Crystal & Symmetry & Functional & Cell volume per atom [Å3/atom] & experiment \\
\hline
Pd6Se & P4/mmm, tetragonal & PBE & 16.3 & - \\
ScNiAl4 & Cmcm & r2SCAN & 16.0 & - \\
NbW9 & P4/mmm, tetragonal & r2SCAN & 16.1 & - \\
Ac2V2O3Te2 & I4/mmm, tetragonal & r2SCAN & 20.5 & - \\
IrInSn3 & P3121, trigonal & PBE & 23.8 & - \\
CsAgZrSe3 & Cmcm & PBE & 29.0 & - \\
NaLiBa2H6 & Fm-3m & r2SCAN & 13.9 & - \\
Mg2FeO4 & C2/m & r2SCAN+U & 10.5 & - \\
TlCuAu4S3 & Cc & r2SCAN+rVV10 & 21.1 & - \\
Sr2FeSbO6 & P21/m & r2SCAN+U & 12.5 & - \\
PaNI & R-3m & vdW-DF-cx & 23.9 & - \\
PrPt3B & P4mm, tetragonal & r2SCAN & 16.6 & volume 16.15 Å³/atom (diffraction) \\
La3Sb2As & P-3m1 & r2SCAN & 33.4 & - \\
K2CaTe2 & Ibam, orthorhombic & PBE & 44.0 & - \\
Sr2GaNbO6 & I4/m, tetragonal & HSE06 & 12.2 & - \\
BaF2 & P21, monoclinic & PBE & 20.1 & BaF2 (Fm-3m): volume 19.86 Å³/atom (diffraction) \\